Simulation summary

Crystal; Symmetry; System; Method; Result; experiment
zinc orthosilicate-V; -; -; r2SCAN; "lattice constant a 5.736 Å; lattice constant b 11.50 Å; lattice constant c 8.389 Å"; a = 5.74, b = 11.507, c = 8.396 Å (diffraction, on the paper's own axes)
Ge4Si3C3; Cm; -; r2SCAN; "lattice constant a 11.05 Å; lattice constant b 3.407 Å; lattice constant c 8.842 Å"; -
gallium(III) nitride; -; Re(Ga), 6.25% Re; r2SCAN; "lattice constant a 3.203 Å; lattice constant c 5.189 Å; mean distance from the doped site to its 4 nearest neighbours 2.030 Å; change in volume per atom 1.316 %"; -
Sr2AgZn4Ga3; C222; Hg(Ga) (5-fold site), 1 in 9; PBEsol; "lattice constant a 6.234 Å; lattice constant b 6.215 Å; lattice constant c 10.46 Å; mean distance from the doped site to its 5 nearest neighbours 2.703 Å; change in volume per atom 1.309 %"; -
ZrRhAl5; P4/mmm; Zn substituting for Al (12-fold site), 5% Zn; r2SCAN; "lattice constant a 4.173 Å; lattice constant c 6.744 Å; mean distance from the doped site to its 12 nearest neighbours 2.905 Å; change in volume per atom -0.360 %"; -
MoIr3; P63/mmc; Mn substituting for Ir, 1 in 18; r2SCAN; "lattice constant a 5.483 Å; lattice constant c 4.374 Å; mean distance from the doped site to its 12 nearest neighbours 2.688 Å; change in volume per atom -0.939 %"; -
Ga4Al3As7; C2; -; r2SCAN; "lattice constant a 12.69 Å; lattice constant b 5.670 Å; lattice constant c 8.969 Å"; -
ScCrS3; R-3; Ca substituting for Sc, 1 in 6; r2SCAN; "lattice constant a 6.283 Å; lattice constant c 16.95 Å; mean distance from the doped site to its 6 nearest neighbours 2.751 Å; change in volume per atom 1.304 %"; -